Computed values

Task: estimate the r2SCAN meta-GGA result for 3C-aluminum nitride (biaxially strained by +1% in the (111) plane).
Answer: volume 10.6 Å3/atom
As measured, unstrained AlN (P63mc) has a volume of 10.43 Å³/atom (diffraction).

Q: What does GFN1-xTB (tight binding) give for gallium phosphide (GaP) (space group R-3m)?
A: The volume is 23.6 Å3/atom.
Measurements on GaP (F-43m) find a volume of 20.24 Å³/atom (diffraction).